Computed values

- Ag2CoP2O7 (space group C2/c): PBE+U atomic volume 15 A^3/atom
- cubic Ni21Sn2P6 (space group #225): PBE atomic volume 12 A^3/atom
- cubic ScGaO3 (space group #221): PBE atomic volume 14 A^3/atom
- rhombohedral Li8SnO6 (space group #148), at p = 9 GPa: PBEsol atomic volume 8 A^3/atom [measured: Li8SnO6 (R-3) at ambient pressure: volume = 8.77 Å³/atom (diffraction)]
- rhombohedral Sr2Cd4TlIn (space group #166): PBEsol atomic volume 26 A^3/atom
- β-Mg2P2O7 (space group C2/m): SevenNet-0 (machine-learned potential) atomic volume 11 A^3/atom [measured: volume = 10.69 Å³/atom (diffraction)]
- monoclinic HfSeO4 (space group #10), at p = 7.5 GPa: PET-OMat-S (machine-learned potential) atomic volume 12 A^3/atom
- trigonal In3NP2 (space group #156): PBEsol atomic volume 22 A^3/atom
- rhombohedral ordered Sc0.8Ga0.2N (space group #160): LDA atomic volume 13 A^3/atom
- ScAl3N4 (space group P3m1): PET-OMat-S+D3(BJ) (machine-learned potential) atomic volume 11 A^3/atom
- LiSb2GaSe5 (space group P3m1): optB88-vdW atomic volume 25 A^3/atom
- orthorhombic MgCuZn (space group #74), (001)-plane biaxial strain: +1.6%: PET-MAD-S 1.6 (machine-learned potential) atomic volume 15 A^3/atom